DFT results

| compound | space group | case | method | remark | result | experiment |
|---|---|---|---|---|---|---|
| copper zinc aluminum phosphide (CuZnAlP₂) | Pmmm | - | PBE+D3(BJ) | - | enthalpy of formation 0.1 eV/atom | - |
| intermetallic CuZr | Cm | - | PBE | - | min. Zr–1NN distance 2.725 Å; longest Zr bond length in the first coordination shell 3.378 Å | - |
| Ba1 Cu1 F1 Se1 | P4/nmm | - | LDA | - | average volume per atom 19 Å³ per atom | - |
| TaVO5 | Pmc21 | - | PW91 | - | calculated band-gap energy 1.8 eV | - |
| intermetallic W₄CoNi | R3̄m | - | PBE | - | density of states within about 0.2 eV of the Fermi energy 1.046 states/eV per atom; spin polarization near the Fermi level -5.22 %; maximum local spin moment 0.694 Bohr magnetons | - |
| C8 Si7 Sn1 | R3m | shear strain of +6.75% between the [112̄0] and [11̄00] directions | LDA | - | calculated band-gap energy 0.0 eV | - |
| zirconium tantalum niobium nitride (ZrTaNb₂N₄) | R3̄m | at p = 4 GPa | PBEsol | - | density of states within about 0.2 eV of the Fermi energy 0.385 states/eV per atom | - |
| cubic ZnS | - | (111)-plane biaxial strain: -2% | PBEsol | - | calculated band-gap energy 2.1 eV | unstrained ZnS (zincblende, F-43m): band gap 3.8 eV (direct) |
| scandium indium gallium nitride (Sc₃InGa₂N₆) | Cm | (001)-plane biaxial strain: -1.5% | PBEsol | - | directionally averaged hole effective mass (harmonic mean) 0.653 m₀; E_strained − E_unstrained 4.978 meV per atom; average in-plane stress (tensile positive) -5.120 GPa | - |
| Lu2ScMg9 | P-3m1 | - | PET-OMAD-S (machine-learned potential) | - | lowest zone-center optical phonon frequency (negative if imaginary) 40.88 1/cm | - |
| hafnium tungsten silicide (HfWSi₄) | F222 | - | LDA | - | average volume per atom 14 Å³ per atom | - |
| intermetallic TiRuIrAl | P4mm | - | r2SCAN | - | enthalpy of formation -1.0 eV/atom | - |
| Pb2ZrTiO6 | Pmm2 | - | r2SCAN | doubtful | directionally averaged hole effective mass (harmonic mean) 0.541 m₀ | - |
| HfSe2 | - | sheet, +2% biaxial strain in its plane | PBE | - | electron affinity χ 4.8 eV | - |
| lithium zinc fluoride (LiZnF₃) | Cmcm | at p = 4 GPa | PBE | - | lattice constant a 2.909 Å; lattice parameter b 9.461 Å; unit-cell parameter c 7.374 Å; density 4.232 g/cm³; average nearest-neighbor distance ⟨dNN⟩ 2.008 Å; min. F–1NN distance 1.975 Å | - |
| GdYAs2 | R-3m | - | PBEsol | - | calculated band-gap energy 0.0 eV | - |
| NiVAs2 | Pmn21 | -0.8% uniaxial strain along [100] | PBEsol | - | lattice constant a 3.340 Å; lattice parameter b 5.552 Å; unit-cell parameter c 6.162 Å; density 7.541 g/cm³; average nearest-neighbor distance ⟨dNN⟩ 2.393 Å; min. Ni–1NN distance 2.397 Å | - |
| barium strontium titanium oxide (BaSrTi₂O₆) | P4mm | +2.4% axial strain in the [100] direction | PBE | without LO-TO splitting | top zone-centre optical mode 766 1/cm | - |
| zirconium titanium germanide (ZrTiGe₂) | Pmn2₁ | - | vdW-DF-C09 | - | density of states within about 0.2 eV of the Fermi energy 0.284 states/eV per atom | - |
| As2 Ga1 In3 N2 | P3m1 | - | PBEsol | - | enthalpy of formation 0.0 eV/atom | - |
| ZrCo2 | Fd-3m | - | PBE | - | lowest zone-center optical phonon frequency (negative if imaginary) 99.25 1/cm | - |
| Mg2 S1 Se1 Te2 Zn2 | P4mm | - | rev-vdW-DF2 | - | average volume per atom 22 Å³ per atom | - |
| Ge3N4 | I-43d | - | WC | doubtful: it includes the strain energy of another functional's geometry | enthalpy of formation -0.1 eV/atom | Ge3N4 (phase not stated): formation enthalpy -15.1 kcal/mol, or -0.0935 eV/atom (298 K) |
| SnGeSi2O8 | Pmmm | - | PBEsol | - | electron effective mass m* 0.29 m₀ | - |
| PdNiIn3 | P3m1 | +1.5% uniaxial strain along [11-20], other dimensions held | MACE-MPA-0 (machine-learned potential) | - | E_strained − E_unstrained 1.698 meV per atom; applied uniaxial stress (σ > 0 for tension) 1.831 GPa | - |
| YScGaN3 | P3m1 | -3.6% biaxial strain in the (0001) plane, other dimensions held | PBEsol | - | low-frequency dielectric constant 40 | - |
| Mg3SeTe2 | C222 | - | r2SCAN | - | calculated min. direct gap 1.838 eV | - |
| Ge1 Pb1 Ru4 | P6̄ | - | PBE | - | density of states within about 0.4 eV of the Fermi energy 1.388 states/eV per atom; spin polarization near the Fermi level -5.92 %; maximum local spin moment 0.276 Bohr magnetons | - |
| As1 Mg2 Rb1 Se1 | I4̄m2 | - | PET-OMAD-S+D3(BJ) (machine-learned potential) | without LO-TO splitting | top zone-centre optical mode 328 1/cm | - |
| Ba3 Nb1 O9 Sn1 Zr1 | Amm2 | - | PBE | - | lattice constant a 4.179 Å; lattice parameter b 5.906 Å; unit-cell parameter c 17.70 Å; density 6.529 g/cm³; average nearest-neighbor distance ⟨dNN⟩ 2.240 Å | - |
| Cd1 I1 Mg1 P1 | P3m1 | (0001)-plane biaxial strain: -1% | PBE+D3(BJ) | - | strain perpendicular to the (0001) plane 0.533 % | - |
| C15 HfNi₂ | - | - | vdW-DF-cx | - | average volume per atom 13 Å³ per atom | volume 13.72 Å³/atom (diffraction) |